lutetium orthophosphate (LuPO4) [#125] / hybrid DFT (HSE06) / lowest ω_opt(Γ) (< 0 if imaginary) 100.2 cm⁻¹
BaPdGeSi2 [#107] / DFT (r2SCAN) / ΔHf -0.5 eV per atom
YHBrI [#186], ε_[0001] = -1%, uniaxial / RS-DDH / calculated bandgap 4.6 eV
Pb4SiGe3 [#156] / DFT (r2SCAN) / ρ_calc 7.118 g cm⁻³ / mean nearest-neighbour distance 2.654 Å / unit cell dimension a 4.446 Å / lattice constant c 14.65 Å / ⟨dNN⟩ (Pb site, 4-fold coordination) 2.766 Å
germania (GeO2) [#205] / BEEF-vdW / ΔHf -1.4 eV per atom; vs expt.: GeO2 (phase not stated): formation enthalpy -138.7 kcal/mol (crystalline)
Si3GeSn2 [#119] / DFT (r2SCAN) (remark: doubtful: two programs disagree under PBEsol) / κl,avg (300 K) 53.43 W m-1 K-1 / lattice thermal conductivity κ⊥ (normal to c) at 300 K 58.44 W m-1 K-1 / mean κ_lat of the monoisotopic crystal at T = 300 K 69.89 W m-1 K-1
Sc2BiSbSe2 [#99] / SCAN / average DOS within approximately ±0.4 eV of the Fermi level 0.458 states/eV per atom
CaHN [#62] / r2SCAN+D4 / ε(0) 26
BaCaIn2Al2Te8 [#89], biaxial ε∥ = -3%, (001) plane / DFT (PBEsol) / calculated bandgap 0.4 eV
MgRuO4 [#30] / revTPSS / average DOS within approximately ±0.4 eV of the Fermi level 0.637 states/eV per atom
Zn2STe [#156] / DFT (r2SCAN) / atomic volume 24 A^3/atom
indium(III) arsenate (InAsO4) [#63] / DFT (r2SCAN) / ΔHf -1.6 eV per atom; vs expt.: InAsO4 (phase not stated): formation enthalpy -233.8 kcal/mol, or -1.69 eV/atom (298 K)
2H-tungsten diselenide, biaxial ε∥ = +1.5%, (0001) plane / hybrid DFT (HSE06) / calculated bandgap 1.4 eV; vs expt.: unstrained WSe2 (2H, P63/mmc): band gap 1.2 eV
MnHfF6 [R-3] / DFT (r2SCAN) / atomic volume 17 A^3/atom
Ca3AgAl3Sn2 [P-62m] / DFT (PBEsol) / average DOS within approximately ±0.2 eV of the Fermi level 0.266 states/eV per atom / shear modulus (VRH average) 41.24 GPa / Young's modulus (Voigt–Reuss–Hill average) 99.41 GPa / elastic stiffness coefficient c11 100.7 GPa / elastic stiffness coefficient c12 34.98 GPa / elastic stiffness coefficient c13 29.17 GPa
TaNb3C4 [#139] / DFT (r2SCAN) / calculated bandgap 0.0 eV
MgAl2SeSTe2 [#1] / DFT (PBEsol) / atomic volume 27 A^3/atom
MgLaCu2 [#225] / hybrid DFT (HSE06) / lowest ω_opt(Γ) (< 0 if imaginary) 54.38 cm⁻¹
indium oxychloride (InOCl) [#59] / r2SCAN+D3(BJ) / unit cell dimension a 3.535 Å / lattice parameter b 4.080 Å / lattice constant c 8.103 Å / ρ_calc 4.725 g cm⁻³ / mean nearest-neighbour distance 2.263 Å / mean In–neighbor distance (6 nearest neighbors) 2.296 Å; vs expt.: density 4.64 g/cm³
V6Mo3ZnW2 [Immm] / DFT (r2SCAN) / ΔHf -0.1 eV per atom
Mn2W [#12] / DFT (r2SCAN) (remark: doubtful) / atomic volume 13 A^3/atom
SnPt2S2Se4 [C2/m] / r2SCAN+D3(BJ) / atomic volume 22 A^3/atom
Ru3As2 [#164] / DFT (r2SCAN) / atomic volume 15 A^3/atom
K2HfCl2I4 [#12], ε_[001] = -1.2%, uniaxial / DFT (r2SCAN) / unit cell dimension a 12.97 Å / lattice parameter b 8.205 Å / lattice constant c 8.033 Å / ρ_calc 4.107 g cm⁻³ / mean nearest-neighbour distance 2.798 Å / shortest Cl–X distance (X in the first shell) 2.427 Å